Calculated properties

At the r2SCAN+rVV10 level, C12O12Ru4S4 (space group I-43m, No. 217) (at 4.5 GPa) (remark: without LO-TO splitting) shows a maximum zone-center phonon frequency (no LO-TO splitting) of 2169 cm^-1.
At the LDA+U level, FeCoAl4O8 (space group F-43m) (on the lattice of CdCoAl4O8) shows a largest atomic spin magnetic moment of 3.560 μ_B.
According to HSE, ordered Hf0.75Ti0.25RhSi (space group Cc, No. 9) has a DOS within ~0.4 eV of E_F of 0.496 states/eV per atom.
According to WC, ordered Zr0.8Ti0.2Mg (space group P4/mmm, No. 123) (+2% biaxial strain in the (001) plane) has a DOS within ~0.2 eV of E_F of 0.725 states/eV per atom.
At the r²SCAN level, Sr2Pd4As3 (space group I-4m2, No. 119) (-1% biaxial strain in the (001) plane) shows a calculated E_gap of 0.00 eV.
At the r²SCAN level, Cu3Sb (space group P63/mmc, No. 194) shows a calculated E_gap of 0.00 eV.
According to WC, HfZr2GeS8 (space group C222) has a calculated minimum direct band gap of 0.290 eV.
At the GGA-PBEsol level, Cu3Pd3In2SnSb (space group Pm, No. 6) (+0.5% biaxial strain in the (001) plane) (remark: doubtful) shows an E(ε) − E(0) of 0.413 meV atom⁻¹.
According to PET-OMat-S (machine-learned potential), SrNiPtSn2 (space group P4/nmm, No. 129) has a wavenumber of the lowest-lying optical phonon at the Brillouin zone centre (negative if imaginary) of -40.25 cm^-1.
According to HSE, ordered Na0.75Li0.25BC (space group P-6m2, No. 187) has a lattice parameter along the a axis of 5.568 angstrom, a lattice constant c of 4.063 angstrom, a density ρ of 2.545 g/cc and an average nearest-neighbor distance ⟨d_NN⟩ of 1.932 angstrom.
At the DFT-LDA level, AuAl (space group Cmmm) shows a DOS within ~0.2 eV of E_F of 0.211 states/eV per atom and an average Fermi velocity of 12.68 10⁵ m/s.
According to LAK, AlO (space group Imm2, No. 44) (-1% biaxial strain in the (010) plane) has an electron effective mass m* of 0.70 mₑ.
According to PET-OMat-S (machine-learned potential), Hf3Zr3PtSb2 (space group P-62m, No. 189) (+1% biaxial strain in the (11-20) plane) has a cell volume per atom of 22.0 Å³ per atom.
At the HSEsol level, YScZr6Cu4 (space group I4mm, No. 107) shows a cell volume per atom of 19.5 Å³ per atom.
At the r2SCAN+rVV10 level, SnAu2InBi (space group P3m1) shows a DOS within ~0.2 eV of E_F of 0.358 states/eV per atom.
At the r²SCAN level, Fe2AlB2 MAB phase (+3.6% uniaxial strain along [100]) shows a cell volume per atom of 9.2 Å³ per atom. In the lab, unstrained Fe2AlB2 (Cmmm) shows a volume of 9.28 Å³/atom (diffraction).
According to HSE, Lu2AsTe (space group P-6m2, No. 187) has a calculated E_gap of 0.00 eV.
At the r²SCAN level, Pt2Ni (space group Cmcm, No. 63) (on the lattice of Ir2Ni) shows a DOS within ~0.2 eV of E_F of 0.977 states/eV per atom, a near-E_F spin polarization of -54.93 %, a VRH shear modulus G of 112.5 GPa, a VRH Young's modulus of 303.3 GPa, a largest atomic spin magnetic moment of 0.928 μ_B and a Poisson's ratio (Hill) of 0.348.
At the GGA-PBEsol level, Pb2SnZr3O9 (space group Cmmm, No. 65) shows an onset energy of strong light absorption (abs. coeff. 10/μm) of 3.060 eV, a R(589 nm) of 25.88 %, a real refractive index (589 nm) of 3.071, an optical constant k at λ = 589 nm of 0.046, a real refractive index (193 nm) of 2.194 and an optical constant k at λ = 193 nm of 2.359.
At the EAM (force field) level, PtAl5 (space group P-3m1, No. 164) (remark: doubtful: it relaxed to a cell whose proportions differ from the given one's by over 8%) shows a wavenumber of the lowest-lying optical phonon at the Brillouin zone centre (negative if imaginary) of 53.37 cm^-1.
At the B3PW91 level, Ga4PAs3 (space group Amm2) shows a calculated E_gap of 1.84 eV. In the lab, Ga4PAs3 (alloy, F-43m) shows a band gap of 1.72 eV (film, photoluminescence).
According to HSE, Co8Mn3FeGa4 (space group Pm-3m, No. 221) has a calculated E_gap of 0.00 eV.
At the DD-r2SCANH level, beta-cristobalite SiO2 (space group I-42d) (-1.2% biaxial strain in the (100) plane) shows a calculated minimum direct band gap of 10.64 eV. As measured, unstrained SiO2 (P42/mnm) has an optical gap of 8.75 eV (single crystal, 290 K, optical absorption threshold).
According to PET-OMat-S (machine-learned potential), Pd9NiCu2 (space group P4/mmm, No. 123) has a bulk modulus K of 163 GPa.
At the GGA-PBEsol level, YNi4SnAl2 (space group R-3m, No. 166) shows a DOS within ~0.2 eV of E_F of 0.635 states/eV per atom, a VRH shear modulus G of 42.39 GPa, a VRH Young's modulus of 112.1 GPa, an elastic tensor component C11 of 207.0 GPa, an elastic tensor component C12 of 92.81 GPa and an elastic tensor component C13 of 73.71 GPa.
At the HSE level, Hf3Mo4N7 (space group C2/m, No. 12) shows a cell volume per atom of 10.8 Å³ per atom.
According to r²SCAN, Sc3SbTe2 (space group C2/m) (Immm order) has a lattice parameter along the a axis of 7.204 angstrom, a unit cell dimension b of 12.54 angstrom, a lattice constant c of 4.172 angstrom, a density ρ of 5.526 g/cc and an average nearest-neighbor distance ⟨d_NN⟩ of 2.908 angstrom.
According to r²SCAN, Ta7Co6 (space group R-3m, No. 166) (+3% uniaxial strain along [0001]) has a lattice parameter along the a axis of 4.896 angstrom, a lattice constant c of 26.82 angstrom, a density ρ of 14.50 g/cc, an average nearest-neighbor distance ⟨d_NN⟩ of 2.559 angstrom, a distance from cobalt to the closest atom in its first coordination shell of 2.394 angstrom and a maximum first-shell bond length around cobalt of 3.002 angstrom.
At the MACE-MPA-0 (machine-learned potential) level, Sn3CdS4 (space group Pm-3m, No. 221) (-2.4% biaxial strain in the (001) plane) shows an E(ε) − E(0) of 10.88 meV atom⁻¹ and an average of the two in-plane principal stresses (tension taken as positive) of -3.187 GPa.
According to MS-B86bl, Ti3PtO (space group Pm-3m) has a DOS within ~0.2 eV of E_F of 0.701 states/eV per atom, a near-E_F spin polarization of 44.67 % and a largest atomic spin magnetic moment of 0.310 μ_B.
At the GGA-PBEsol level, KH2PO3Se (space group Cm, No. 8) shows a wavenumber of the lowest-lying optical phonon at the Brillouin zone centre (negative if imaginary) of 78.48 cm^-1, a one-third of the trace of the high-frequency dielectric tensor of 3.009 and an orientationally averaged refractive index in the long-wavelength limit of 1.735.
At the GGA-PBEsol level, ordered CsCaP0.5As0.5 (space group I-4m2, No. 119) shows a hole effective mass m_h* harmonically averaged over directions of 1.038 mₑ and an energy relative to the P4mm ordering of -0.481 meV atom⁻¹.